PET-OMat-S (machine-learned potential) run on wurtzite indium nitride (P63mc, #186), (10-10) biaxial strain, ε = -0.75% (remark: without LO-TO splitting) finished: top optical phonon = 545 cm-1; vs measured: InN (F-43m): highest zone-centre phonon = 457 cm⁻¹ (film, Raman scattering)
SevenNet-l3i5 (machine-learned potential) run on Fe2IrNi (P2/m) (remark: not the ground state; without LO-TO splitting) finished: top optical phonon = 265 cm-1
Stillinger-Weber (force field) run on S1 Se3 W2, two-dimensional (2D) nanosheet, under an in-plane biaxial strain of +2% (remark: without LO-TO splitting) finished: top optical phonon = 456 cm-1
SevenNet-l3i5 (machine-learned potential) run on N2 Nb1 Zr1 (P4/mmm, #123), (110) biaxial strain, ε = -1.2% (remark: without LO-TO splitting) finished: top optical phonon = 505 cm-1
LDA run on 2H-WSe2 (P63/mmc), -3.6% uniaxial strain along [0001] (remark: without LO-TO splitting) finished: top optical phonon = 313 cm-1; vs measured: unstrained WSe2 (P63/mmc): highest zone-centre phonon = 310 cm⁻¹ (resonant Raman scattering)
SevenNet-l3i5 (machine-learned potential) run on Mg1 O3 Zn2 (I-4m2, #119), (001) biaxial strain, ε = -1.2% (remark: without LO-TO splitting) finished: top optical phonon = 578 cm-1
PW91 run on GeZrO4 (Cmmm) (remark: without LO-TO splitting) finished: top optical phonon = 756 cm-1; vs measured: GeZrO4 (I41/a): highest zone-centre phonon = 802 cm⁻¹ (powder, Raman spectroscopy)
PET-OMat-S (machine-learned potential) run on Al2 Ga1 N4 Sc1 (Pm, #6) (remark: without LO-TO splitting) finished: top optical phonon = 701 cm-1
GGA-PBE run on Hf1 O6 Pb2 Ti1 (P4mm, #99) (remark: without LO-TO splitting) finished: top optical phonon = 747 cm-1
GGA-PBEsol run on Ce1 Mg1 (Pm-3m, #221), +0.8% uniaxial deformation along [001] (remark: without LO-TO splitting) finished: top optical phonon = 226 cm-1
LDA run on Si1 Sn1 (P63mc, #186) (remark: without LO-TO splitting) finished: top optical phonon = 350 cm-1
PET-OMat-S (machine-learned potential) run on Cd1 Co1 Se2 (R3m, #160) (remark: without LO-TO splitting) finished: top optical phonon = 226 cm-1
GGA-PBE run on S1 Se1 Sn2, two-dimensional (2D) nanosheet, uniaxially strained by +2.4% along a shortest lattice vector, transverse dimensions unchanged (remark: without LO-TO splitting) finished: top optical phonon = 272 cm-1
SevenNet-0+D3(BJ) (machine-learned potential) run on CSiO4 (F-43m) (remark: without LO-TO splitting) finished: top optical phonon = 1289 cm-1
PBE+D3(BJ) run on Ga4 S1 Te3 (P3m1, #156), (0001) biaxial strain, ε = -1% (remark: without LO-TO splitting) finished: top optical phonon = 292 cm-1
Stillinger-Weber (force field) run on Cd1 S1 Se1 Zn1 (P3m1, #156), (0001) biaxial strain, ε = +1.2% (remark: without LO-TO splitting) finished: top optical phonon = 420 cm-1